DFT results

MgLaZnIn (F-43m), (110) surface, 10.2 Å thin film by DFT-r2SCAN -> average nearest-neighbor distance ⟨d_NN⟩ 3.066 angstrom, separation of the film's two opposite outermost atomic planes 8.585 angstrom, separation of the closest pair of atoms 3.030 angstrom
NbRh (P2/m), substitutional Hf on the Nb site (site 1 of 2), site fraction 1/12 by SevenNet-l3i5 (machine-learned potential) -> energy of substitution -0.84 eV
double perovskite strontium gallium tantalate (Fm-3m), substitutional S on the O site, site fraction 1/18 by DFT-r2SCAN (remark: doubtful: the cell's symmetry or starting geometry may have kept it from a lower structure) -> energy of substitution 4.31 eV
CaMnFeSi2 (I-4m2) by DFT-HSE06 -> electronic DOS in a window of about ±0.2 eV centered on the Fermi energy 0.478 states/eV per atom, spin polarization P close to the Fermi level -17.45 %, largest atomic spin magnetic moment 3.516 μB
In3NP2 (Imm2), substitutional Si on the P site, site fraction 1/10 by r2SCAN+SOC (remark: doubtful: it includes the strain energy of another functional's geometry) -> energy of substitution 2.01 eV
HfNi2Si2 (P4/nmm), neutral Ni vacancy (5-fold site), calculated in a cell of 40 atoms by HISS -> electronic DOS in a window of about ±0.4 eV centered on the Fermi energy 0.328 states/eV per atom
GdCd2 (P6/mmm) by DFT-PBEsol -> a-axis lattice constant 4.919 angstrom, length of lattice vector c 3.373 angstrom; vs measured: a = 4.941, c = 3.466 Å (powder X-ray diffraction)
YZnGa3, (100) film, approximately 8 Å thick, with In on the outermost Ga sites by DFT-HSE06 -> electronic DOS in a window of about ±0.2 eV centered on the Fermi energy 0.294 states/eV per atom
Pb3Sn2S3Te2 (Cm), substitutional Se on the S site (next to 5 Pb and 1 Sn), site fraction 1/9 by PET-OMat-S (machine-learned potential) -> energy of substitution -0.06 eV
La2AsSb (P4/mmm), (110) surface, 9.4 Å film by DFT-HSE06 (remark: doubtful: it includes the strain energy of another functional's geometry) -> surface energy γ 0.53 J m⁻²
Hg3STe2 (Imm2), (100) surface, 4.5 Å thin film by r2SCAN+D4 -> surface energy γ 0.20 J m⁻²
IrNiGe2Si2 (R-3m) by HISS -> electronic DOS in a window of about ±0.4 eV centered on the Fermi energy 0.197 states/eV per atom
Ti3VC2N2 (C2/m), (010) surface, 4.5 Å film by DFT-PBEsol -> surface energy γ 3.28 J m⁻²
Cu10Sn3 (P63/m), Au substituting for Cu (site 1 of 4), 1 in 20 by DFT-HSE06 -> electronic DOS in a window of about ±0.4 eV centered on the Fermi energy 0.180 states/eV per atom
Ga2Al3As3Sb2 (I-4m2), (100) surface, 4.2 Å thin film by DFT-HSE06 -> theoretical smallest direct gap 1.813 eV
PtPdSi4 (R-3m), (11-20) surface, 8.2 Å film by MS-B86bl -> electron work function 4.53 eV
Ga2Al4N3As3 (P3m1), substitutional Se on the As site (next to 1 Al and 3 Ga), site fraction 1/9 by r2SCAN+SOC (remark: doubtful: it includes the strain energy of another functional's geometry) -> energy of substitution 0.12 eV
BeCd4SSe4 (R3m) by PET-OMAD-S+D3(BJ) (machine-learned potential) (remark: without LO-TO splitting) -> highest optical phonon frequency at Γ 533 cm^-1
Ag2AlTe3 (Cc) by DFT-HSE06 -> electronic DOS in a window of about ±0.4 eV centered on the Fermi energy 0.437 states/eV per atom
CuGe (P6_3/mmc), neutral Ge vacancy, calculated in a cell of 32 atoms by DFT-r2SCAN -> electronic DOS in a window of about ±0.4 eV centered on the Fermi energy 0.316 states/eV per atom
Ti2IrRh (Cmcm) by PET-MAD-S 1.6 (machine-learned potential) (remark: without LO-TO splitting) -> highest optical phonon frequency at Γ 269 cm^-1
Sc3Cu4Sn2 (P31m), neutral Sn-on-Sc antisite, 27-atom host supercell, chemical potentials taken from the elemental phases by DFT-PBEsol -> defect formation enthalpy ΔH_f 1.91 eV
TiMnFePt (F-43m) by PBEsol+SOC -> electronic DOS in a window of about ±0.2 eV centered on the Fermi energy 0.469 states/eV per atom, largest atomic spin magnetic moment 3.268 μB, magnitude of the largest atomic orbital magnetic moment 0.048 μB
TaNb3N4O4 (C2) by PBE0 -> theoretical E_g 2.90 eV
Ta2PtNiCu2Al2 (P-4m2) by DFT-r2SCAN -> a-axis lattice constant 4.268 angstrom, length of lattice vector c 6.235 angstrom, theoretical density 11.65 g/cc, average nearest-neighbor distance ⟨d_NN⟩ 2.617 angstrom, average distance from Ni to its 8 nearest neighbors 2.603 angstrom
Hf5ZrC3N3 (Amm2), neutral Zr-on-Hf antisite (next to 4 C and 2 N), calculated in a cell of 24 atoms by optB88-vdW -> electronic DOS in a window of about ±0.4 eV centered on the Fermi energy 0.222 states/eV per atom
chalcopyrite lithium aluminum ditelluride, (110) surface, 11.2 Å thin film by DFT-PBEsol -> CBM depth below vacuum 3.68 eV
Zr8C3N4 (C2/m), neutral C vacancy (site 1 of 2), 30-atom cell, from the pure elements by DFT-PBEsol -> defect formation enthalpy ΔH_f 1.84 eV
Rb2NaLiTe2 (P-4m2) by DFT-HSE06 -> electron effective mass 0.24 m0
NaAlSe2 (I-42d), (110) surface, 11.7 Å thin film by revTPSS (remark: doubtful: it includes the strain energy of another functional's geometry) -> surface energy γ 0.42 J m⁻²
Ba2AuN (R-3m), (11-20) surface, 18.0 Å thin film by r2SCAN+D4 -> CBM depth below vacuum 1.79 eV
Sc3Zn2Ga (P-3m1), (11-20) surface, 7.0 Å film by PET-MAD-S 1.6 (machine-learned potential) -> surface energy γ 1.42 J m⁻²